Computed values

compound & symmetry & system & expt. & method & remark & calculated band-gap energy [eV] \\
\hline
Cs$_2$BaCd$_2$Se$_4$ & C2/m, No. 12 & +3.6% axial strain along [100] at fixed cross-section & - & DD-RSH-CAM & - & 3.10 \\
scheelite-type calcium molybdate & - & - & band gap = 4.5 eV (tetragonal scheelite, single crystal, optical absorption) & DFT-HSE06 & - & 4.89 \\
rocksalt scandium monosulfide & - & +3.6% axial strain along [110] at fixed cross-section & unstrained ScS (Fm-3m): band gap = 0 eV (metallic, no gap) & r²SCAN-L & - & 0.00 \\
AuSb & Cmcm & - & - & r²SCAN+D4 & - & 0.00 \\
SrCa2P2 & P-3m1 & - & - & DFT-HSE06 & - & 2.34 \\
L12 MnZn$_3$ & - & - & - & DFT-HSE06 & not the ground state & 0.00 \\
W2N & P63/mmc & +0.8% biaxial strain in the (0001) plane & - & DFT-HSE06 & - & 0.00 \\
CuScCl$_4$ & I-4, No. 82 & - & - & vdW-DF3-opt2 & - & 2.34 \\